Computed values

MoIr (#62) / DFT (r2SCAN) / cell volume per atom: 15 Å³/atom; vs measured: MoIr (Pmma): volume = 14.64 Å³/atom (diffraction)
Ge3Bi2Se6 (#160), P = 2 GPa / rev-vdW-DF2 / cell volume per atom: 24 Å³/atom
F (I-43m) / rev-vdW-DF2 / cell volume per atom: 21 Å³/atom
CoPt6Fe5 (#65) / DFT-PBEsol / cell volume per atom: 13 Å³/atom
Pt2SiGe2 (#160) / DFT-PBEsol / cell volume per atom: 21 Å³/atom
NbSn2S6 (#12) / rVV10 / cell volume per atom: 23 Å³/atom
La2Pd3Au4 (#69), -1% biaxial strain parallel to (100) / DFT-PBEsol / cell volume per atom: 19 Å³/atom
Zr4NiPt3Ge4 (Pm), +3% uniaxial strain along [010] / DFT-PBEsol / cell volume per atom: 17 Å³/atom
Co2Cu3Au3 (#10) / EAM (force field) / cell volume per atom: 14 Å³/atom
Si2SnGe (C2/m) / BLYP (remark: doubtful: a label or description may not fit the structure that was computed) / cell volume per atom: 30 Å³/atom
La2Zr2SiO9 (#12) / DFT (r2SCAN) / cell volume per atom: 14 Å³/atom
C24H18N6 (#2) / HSE06+D3 / cell volume per atom: 10 Å³/atom; vs measured: volume = 10.20 Å³/atom (298 K, diffraction)